Calculated properties

At the HSE06 level, BaSr3Te4 (space group Pm-3m, no. 221) shows a calculated band gap Eg of 2.4 eV. According to HSE06, GaGe2SbSe5 (space group P3m1, no. 156) (fixed ScGe2SbSe5 cell) has a DOS within ~0.2 eV of EF of 0.161 states/eV per atom. According to HSE06, Cs2PtF4Cl2 (space group I4/mmm) (+2% uniaxial strain along [001]) has a calculated band gap Eg of 3.6 eV. At the r2SCAN+D3(BJ) level, InGaSSe (space group Cm, no. 8) (remark: doubtful: it includes the strain energy of another functional's geometry) shows an E_form of -0.7 eV/atom. According to BEEF-vdW, CdZn3SeTe3 (space group R3m, no. 160) (under 8 GPa pressure) has an atomic volume of 26 Å³/atom. According to r²SCAN, wurtz-stannite AgCd2GaSe4 (space group Pmn21, no. 31) has a volumetric mass density of 5.547 g/cm^3, a mean distance to the closest neighbouring atom of 2.503 Å, a lattice constant a of 8.534 Å, a b of 7.259 Å, a length of lattice vector c of 6.943 Å and a ⟨d⟩ from the Se site to its 4 NNs of 2.599 Å. As measured, it has a = 8.405, b = 7.193, c = 6.843 Å (powder X-ray diffraction, on the paper's own axes). As measured, AgCd2GaSe4 (orthorhombic wurtzite superstructure) has a density of 5.763 g/cm³ (calculated from lattice parameters). According to HSE06, NbAl (space group Fd-3m, no. 227) has a lowest zone-center optical phonon frequency (negative if imaginary) of 211.7 cm⁻¹. At the r²SCAN level, NiPt (space group R-3m) (+2.25% biaxial strain in the (10-10) plane) shows an ε⊥ (normal to the (10-10) plane) of -1.693 %. At the r²SCAN level, Cr3MnAl2 (space group P4mm) shows an atomic volume of 12 Å³/atom. According to r²SCAN, Zr6In2N (space group Fm-3m, no. 225) has an E_form of -0.6 eV/atom. At the r²SCAN level, Hf3MoIr2 (space group Cmmm) shows an atomic volume of 17 Å³/atom. According to HSE06, Nb5Al3 (space group Cmmm) (on the lattice of Nb5In3) has a lowest zone-center optical phonon frequency (negative if imaginary) of 112.6 cm⁻¹. At the HSE06 level, ZnSnF6 (space group P312, no. 149) shows an electron effective mass m* of 0.50 m₀. According to r2SCAN+SOC, CdCo2P2 (space group I4/mmm, no. 139) (under biaxial strain of -0.75% in the (100) plane) has a DOS within ~0.2 eV of EF of 0.598 states/eV per atom, a total energy per atom referenced to zero strain of 1.307 meV/atom and a mean biaxial stress (tension positive) of -2.038 GPa. According to r2SCAN+rVV10, TaPd2Ni (space group P4/mmm, no. 123) (under biaxial strain of -2.4% in the (001) plane) has an atomic volume of 14 Å³/atom. According to PBEsol, NiZn2Si (space group I-4m2, no. 119) (fixed NiCu2Si cell) has a DOS within ~0.2 eV of EF of 0.440 states/eV per atom, a mean Fermi velocity ⟨vF⟩ of 5.550 10⁵ m/s and a maximum local spin moment of 0.000 μ_B. According to rev-vdW-DF2, CaPt3P (space group I4mm, no. 107) has an atomic volume of 17 Å³/atom. At the MACE-MPA-0 (machine-learned potential) level, TiWCoCu (space group Pmmm) (+2% uniaxial strain along [001]) (remark: without LO-TO splitting) shows a top zone-centre optical mode of 264 cm⁻¹. According to r²SCAN, Zr4SiC2Sb (space group P-6m2) has an atomic volume of 17 Å³/atom. According to PBEsol, Rb2KInBr4 (space group P2/m, no. 10) (remark: doubtful) has a directionally averaged hole effective mass (harmonic mean) of 1.702 m₀. According to HSE06, MgHgZn2Te4 (space group P3m1) (remark: doubtful: it includes the strain energy of another functional's geometry) has an E_form of -0.6 eV/atom. At the PET-OMat-S (machine-learned potential) level, Ti3N4 (space group Pnma) shows a lowest zone-center optical phonon frequency (negative if imaginary) of -39.62 cm⁻¹. At the HSE06 level, CaCuGeSi2 (space group I4mm) (on the lattice of CaPtGeSi2) shows a DOS within ~0.2 eV of EF of 0.177 states/eV per atom. At the r2SCANh level, stannite Ag2ZnGeS4 shows a calculated band gap Eg of 1.7 eV. As measured, it has a band gap of 2.5 eV (tetragonal). According to PBEsol, InAuSn (space group I4/mmm, no. 139) has a DOS within ~0.2 eV of EF of 0.440 states/eV per atom, an elastic stiffness c11 of 93.35 GPa, an elastic stiffness c12 of 67.96 GPa, an elastic stiffness c13 of 61.50 GPa, an elastic stiffness c33 of 99.38 GPa and an elastic stiffness c44 of -1.12 GPa. According to WC, MgO (space group Fm-3m) (+2.25% uniaxial strain along [111]) has an atomic volume of 10 Å³/atom. As measured, unstrained MgO (Fm-3m) has a volume of 9.34 Å³/atom (300 K, diffraction). According to HSE06, Ti5Cu3 (space group Im-3m, no. 229) has a calculated band gap Eg of 0.0 eV. According to PBEsol, V2TiMoSi4 (space group Pm) (remark: without LO-TO splitting) has a top zone-centre optical mode of 465 cm⁻¹. At the HSE06 level, RuNi2Al3 (space group P-3m1, no. 164) shows a calculated band gap Eg of 0.0 eV. At the r²SCAN level, Cd2SnS2Te (space group P3m1, no. 156) (remark: without LO-TO splitting) shows a top zone-centre optical mode of 234 cm⁻¹. According to r²SCAN, SrCaAuBi (space group F-43m, no. 216) has an atomic volume of 29 Å³/atom. According to HISS, MgPd2Ga (space group P4/mmm, no. 123) (remark: doubtful: it relaxed to a cell whose proportions differ from the given one's by over 8%) has an elastic stiffness c13 of 115.8 GPa, an elastic stiffness c33 of 168.7 GPa, an elastic stiffness c44 of 59.09 GPa, a VRH Poisson's ratio of 0.365, a polycrystalline longitudinal sound velocity of 4.643 km/s and a S-wave velocity of the polycrystalline material of 2.143 km/s.